Computed values

crystal; space group; system; method; remark; result; experiment
Be3HgS4; P-43m; -; HLE17; -; hole mass (harmonic mean over directions) 0.565 m_e; -
Hf3MnPd12; P4/mmm; +4.5% shear strain between [001] and [110]; DFT (PBEsol); doubtful: the result may have an error that comes from the set-up or the analysis; largest spin moment on one atom 4.000 μB; -
ScHfCoZn; P4mm; ferromagnetic; DFT (PBEsol); -; volume 16.3 Å³ per atom; -
AgPbSeF; P4/nmm; -; HSE06 hybrid DFT; -; "lattice constant a 4.147 Å; lattice constant c 9.494 Å; density 8.402 g/cm³; mean distance to the nearest neighbour 2.667 Å; shortest distance from F to its first shell of neighbours 2.557 Å; longest distance from F to its first shell of neighbours 2.557 Å"; -
Au5Ni4; C2/m; ferromagnetic; DFT (PBEsol); -; formation energy 0.10 eV per atom; -
Sn3SSe3Te2; P3m1; P3m1-ordered, unlike-pair fraction 25%; rev-vdW-DF2; -; volume 27.5 Å³ per atom; -
FeTaTe3; P2_1/m; spin-unpolarized; rev-vdW-DF2; -; volume 25.1 Å³ per atom; FeTaTe3 (P21): volume = 25.28 Å³/atom (diffraction)
Ce2IrGe; P21/m; -; rMS-RPBEl; -; net magnetic moment 0.26 μB per atom; -
Cs2TlCrF6; Fm-3m; -; DFT (PBEsol); -; "shear modulus (Hill average) 15.31 GPa; Young's modulus (Hill average) 40.87 GPa; elastic constant C11 78.14 GPa; elastic constant C12 22.76 GPa; elastic constant C44 10.07 GPa; largest spin moment on one atom 2.702 μB"; -
C6H8Cl2N2Pd; P2/c; -; rVV10; -; volume 11.3 Å³ per atom; volume = 11.60 Å³/atom (296 K, diffraction)
PbZn4Te5; R-3m; pressurized to 3 GPa; r2SCAN meta-GGA; -; volume 24.3 Å³ per atom; -
CoPt12Pd3; P4/mmm; -; DFT (PBEsol); -; "lattice constant a 3.878 Å; lattice constant c 15.59 Å; density 19.27 g/cm³; mean distance to the nearest neighbour 2.723 Å"; -
In2Ga2BAs5; Cm; -; HSE06 hybrid DFT; -; calculated smallest direct gap 0.914 eV; -
Sb2Se; C2/m; -; OFR2; doubtful: it includes the strain energy of another functional's geometry; formation energy 0.00 eV per atom; -
Mg2SnHgSe4; C2/m; -; WC; -; calculated band gap 0.00 eV; -
Ag2CuSnS4; I-42m; -; DFT (PBEsol); -; density of states within about 0.2 eV of the Fermi level 0.562 states/eV per atom; -
Yb2PdPtSb2; P-4m2; -; r2SCAN meta-GGA; -; formation energy -1.07 eV per atom; -
Nb4Pd3PtSi8; I-42m; -; PET-OMat-S (machine-learned potential); -; "elastic constant C44 79.91 GPa; Poisson's ratio (Hill average) 0.314; longitudinal speed of sound in a polycrystal 5.726 km/s; transverse speed of sound in a polycrystal 2.982 km/s; elastic Debye temperature 399.1 K"; -
CoAsO4; Pnc2; -; r2SCAN meta-GGA; doubtful: it includes the strain energy of another functional's geometry; formation energy -1.30 eV per atom; -
Si3C2Sn; P3m1; -0.75% biaxial strain parallel to (0001); r2SCAN meta-GGA; -; "lattice constant a 3.448 Å; lattice constant c 17.56 Å; density 4.169 g/cm³; mean distance to the nearest neighbour 2.014 Å; shortest distance from Sn to its first shell of neighbours 2.143 Å; longest distance from Sn to its first shell of neighbours 2.211 Å"; -
Fe3B; I-42m; -3.6% biaxial strain parallel to (100); MVS; -; net magnetic moment 1.72 μB per atom; -
CuNbO3; P21/c; -; r2SCAN meta-GGA; doubtful; hole mass (harmonic mean over directions) 2.451 m_e; -
LaAlP2O6; R-3m; pressurized to 5 GPa; HSE06 hybrid DFT; -; "calculated smallest direct gap 4.393 eV; hole mass (harmonic mean over directions) 1.637 m_e"; -
PbV2O6; Pmma; -; r2SCAN meta-GGA; -; "density 6.295 g/cm³; mean distance to the nearest neighbour 1.910 Å; lattice constant a 9.914 Å; lattice constant b 3.653 Å; lattice constant c 5.900 Å; mean distance from the V site to its 6 nearest neighbours 1.865 Å"; PbV2O6 (Pnma): density = 5.88 g/cm³